tetragonal LaPtSi (No. 109) / GGA-PBE / formation energy from the elements -1.2 eV/atom
hexagonal N$_{3}$NbTa$_{2}$ (No. 187) / PW91 (remark: doubtful: it includes the strain energy of another functional's geometry) / formation energy from the elements -1.0 eV/atom
cubic AgAlCu$_{2}$ (No. 216) / GGA-PBEsol / formation energy from the elements -0.1 eV/atom
orthorhombic NiPd (No. 59), in the ferromagnetic phase / LDA / formation energy from the elements 0.1 eV/atom
tetragonal CdCoSn$_{4}$ (No. 140) / GGA-PBE / formation energy from the elements 0.1 eV/atom
tetragonal Ag$_{2}$Cs$_{2}$Se$_{4}$Ti (No. 132) / r²SCAN (remark: doubtful: it includes the strain energy of another functional's geometry) / formation energy from the elements -1.1 eV/atom
Ti3N2P2 (P21/m) / GGA-PBEsol / formation energy from the elements -1.0 eV/atom
hexagonal Al$_{3}$Ni (No. 187) / PET-OMat-S (machine-learned potential) / formation energy from the elements -0.2 eV/atom; vs measured: Al3Ni (ε, Pnma): formation enthalpy -150.7 kJ/mol
rhombohedral CdPbSSe (No. 160) / BLYP / formation energy from the elements -0.7 eV/atom
rhombohedral Re$_{3}$S$_{4}$Te$_{4}$Ti (No. 160) / r²SCAN+SOC (remark: doubtful: it includes the strain energy of another functional's geometry) / formation energy from the elements -0.6 eV/atom
Co5Ag6Al (P3m1) / BLYP (remark: doubtful: it includes the strain energy of another functional's geometry) / formation energy from the elements 0.3 eV/atom
rhombohedral AlIr (No. 166) / MACE-MPA-0 (machine-learned potential) / formation energy from the elements -0.6 eV/atom; vs measured: AlIr (Pm-3m): formation enthalpy -185 kJ/mol (give or take 0.018, by direct synthesis calorimetry)
Ga2AlInO6 (Cm) / GGA-PBE / formation energy from the elements -2.0 eV/atom
trigonal GeSSe (No. 156) / LDA / formation energy from the elements -0.2 eV/atom
tetragonal Ca$_{2}$Cl$_{2}$CuO$_{2}$ (No. 139) / GGA-PBE / formation energy from the elements -2.2 eV/atom
orthorhombic ordered Al$_{0.5}$Ga$_{0.5}$P$_{0.5}$As$_{0.5}$ (No. 24) / GGA-PBE (remark: doubtful: it includes the strain energy of another functional's geometry) / formation energy from the elements -0.5 eV/atom